crystal  symmetry  system  experiment  method  remark  result
ordered PtNiGe0.75Si1.25  Pm  Cu dopant on a Ni site (next to 4 Pt and 6 Si), site fraction 1/8  -  r²SCAN  doubtful: it includes the strain energy of another functional's geometry  energy of substitution 1.19 eV
ordered Cd0.2Zn0.8Te (100) surface  I-4m2  thickness t = 6.6 Å  -  PBE  -  computed electronic band gap 1.58 eV
3R-molybdenum diselenide  -  freestanding sheet, 4 ML  -  HSE06@PBE  doubtful  conduction band minimum below the vacuum level 3.62 eV
zinc-blende FeN  F-43m  (110) surface, 7.4 Å film  -  PBEsol  doubtful  surface formation energy 1.65 J m-2
C  Fd-3m  (111) surface, 6.2 Å film, hydrogen-capped  -  LDA  -  γ (relative to bulk and molecular H2) -1.060 J m-2
layered perovskite Sr2VO4  -  -  -  r2SCAN+rVV10  -  D(E) averaged from about 0.2 eV below to about 0.2 eV above EF 0.280 states/eV per atom; spin polarisation near the Fermi level 96.79 %; max. atomic spin moment ms 0.792 μ_B
TiNiSi2  Pmn21  (100) surface, 9.5 Å film  -  revPBE  -  D(E) averaged from about 0.2 eV below to about 0.2 eV above EF 0.484 states/eV per atom
rutile TiO2  P42/mnm  (001) surface, 5.9 Å film  ionisation energy = 7.36 eV (single crystal, (001) face, photoelectron spectroscopy)  PW91  -  VBM depth below vacuum 6.76 eV
CoCu (10-10) surface  P6_3/mmc  thickness t = 8.6 Å  -  PBEsol  -  electron work function 4.28 eV
Cd2HgS2Se (11-20) surface  P3m1  thickness t = 4.3 Å  -  HSE06@PBE  -  VBM depth below vacuum 6.39 eV
ordered Ba0.1Sr0.1Ca0.8 (110) surface  P4/m  thickness t = 12.4 Å  -  PBEsol  -  ⟨dNN⟩ 3.825 Å; film thickness t from the outermost nuclear positions 11.03 Å; minimum distance between any two atoms 3.790 Å
Cs5Sr2BiSb2 (100) surface  I4mm  thickness t = 9.0 Å  -  PBEsol  doubtful: it includes the strain energy of another functional's geometry  surface formation energy 0.27 J m-2
Na2H6SnO6  R-3  freestanding sheet, 2 ML  -  PBE0@PBE  -  conduction band minimum below the vacuum level 1.41 eV
PbSi5Ge4C2  Cm  -  -  r²SCAN  -  enthalpy of formation 0.33 eV/atom
SbNbS4  P-6m2  I dopant on a S site (next to 3 Sb), site fraction 1/16  -  PBE  doubtful: it includes the strain energy of another functional's geometry  energy of substitution -0.82 eV
IGZO  R3m  Ti dopant on a Ga site, site fraction 1/4  -  PBE  -  lattice parameter a 3.384 Å; c 26.27 Å; average of the 5 shortest interatomic distances from the doping site 1.932 Å; relative change in volume per atom 1.853 %